Compound & Space group & Case & Method & Remark & Result & measured \\
\hline
Ag2Zn2TeO6 & C2/m & - & PBEsol & - & theoretical band gap 0.59 eV & - \\
orthorhombic plumbous chloride & - & - & HSE06 & - & theoretical smallest direct gap 4.990 eV & band gap 4.86 eV (orthorhombic, 5 K, from n=1 and n=2 excitons, assumed hydrogenic, exciton series) \\
ordered Sn₀.₅Ge₀.₂₅Si₀.₂₅ & No. 5 & - & GFN1-xTB (tight binding) & - & bulk modulus 68 GPa & - \\
Ca2Mg2AsS2Cl & Imm2 & - & vdW-DF3-opt1 & without LO-TO splitting & highest zone-center phonon frequency 311 cm-1 & - \\
KS (dipotassium disulfide) & No. 71 & - & GLLB-SC & - & theoretical band gap 3.78 eV & - \\
CHf₂N₃Ti₂ & No. 25 & - & PBEsol & - & formation energy -1.66 eV/atom & - \\
HfSi2C3 & Pmm2 & - & HSE06 & - & formation energy -0.10 eV/atom & - \\
Pt₃S₅Se & No. 146 & - & optB88-vdW & - & lowest optical phonon at the zone centre (negative if imaginary) 108.0 cm⁻¹ & - \\
Be₄Mg₃Se₂Te₅ & No. 160 & - & r2SCAN & - & volume 25.3 Å³/atom & - \\
Ti & P6/mmm & - & PBEsol & - & mean Fermi velocity 2.334 10⁵ m/s & - \\
Al₂Cu₂IrNiW₂ & No. 115 & - & BLYP & doubtful: it includes the strain energy of another functional's geometry & formation energy 0.00 eV/atom & - \\
F₂IK & No. 194 & (10-10) in-plane biaxial strain of +3% & HSE06 & - & theoretical smallest direct gap 2.933 eV; energy relative to the unstrained cell 4.173 meV/atom; mean in-plane stress, positive in tension 0.808 GPa & - \\
ordered Ba₂Zn₀.₅Cd₀.₅ & No. 65 & - & r2SCAN & - & theoretical band gap 0.00 eV & - \\
At₂Cs₂K₂O & No. 139 & - & r2SCAN & - & volume 42.4 Å³/atom & - \\
AuBr₃ (auric bromide) & No. 166 & - & LAK & - & density of states within about 0.2 eV of the Fermi level 0.340 states/eV per atom; mean Fermi velocity 2.045 10⁵ m/s & - \\
AlCu₂O₄Sc & No. 166 & 1:1 superlattice & r2SCAN & - & density 4.805 g/cm³; mean distance to the nearest neighbour 1.888 Å; lattice constant a 3.031 Å; lattice constant c 34.27 Å; mean distance from Al to its 6 nearest neighbours 1.974 Å; mean distance from Sc to its 6 nearest neighbours 2.069 Å & - \\
FeO₃V & No. 146 & - & r2SCAN & doubtful & lowest optical phonon at the zone centre (negative if imaginary) -283.4 cm⁻¹ & - \\
Cl₂HNa₃ & No. 164 & - & r2SCAN & - & mean electron effective mass 0.42 m_e & - \\
BrCl₂In & No. 12 & - & r2SCAN & doubtful: it includes the strain energy of another functional's geometry & formation energy -1.32 eV/atom & - \\
GaInSb₆Y₄ & No. 8 & - & PBEsol & - & volume 33.6 Å³/atom & - \\
ClI₅P₃Rh₃ & No. 157 & - & HISS+SOC & - & theoretical smallest direct gap 0.397 eV & - \\
Mo₂Ti₃Zn & No. 123 & - & HSE06 & - & theoretical band gap 0.00 eV & - \\
AsNa₂Rb & No. 166 & - & BEEF-vdW & without LO-TO splitting & highest zone-center phonon frequency 170 cm-1 & - \\
Al₆CuTi & No. 123 & - & HISS & - & theoretical band gap 0.00 eV & - \\
GeHg₂Te₄ & No. 121 & - & rev-vdW-DF2 & - & theoretical band gap 0.26 eV & GeHg2Te4 (I-4): band gap 0.4 eV (polycrystal, Goldsmid-Sharp estimate from the measured Seebeck maximum) \\
wurtzite cadmium(II) selenide & No. 186 & - & LDA & - & theoretical smallest direct gap 0.330 eV & band gap 1.8 eV (hexagonal) \\
PbGeS2Se2 & C2/m & - & vdW-DF2 & without LO-TO splitting & highest zone-center phonon frequency 184 cm-1 & - \\
NaLiSeO4 & F-43m & - & r2SCAN & - & mean electron effective mass 0.62 m_e & - \\
Sc2NbVO7 & Cm & - & PBEsol & without LO-TO splitting & highest zone-center phonon frequency 817 cm-1 & - \\
As₂Ga₅N₂P & No. 8 & - & r2SCAN & - & theoretical smallest direct gap 0.373 eV & - \\
ordered Na₂Se₀.₇₅S₀.₂₅ & No. 221 & - & PBEsol & doubtful & hole mass (harmonic mean over directions) 0.776 m_e & - \\
BaF₆Ge₂ & No. 71 & - & optB88-vdW & - & formation energy -2.82 eV/atom & - \\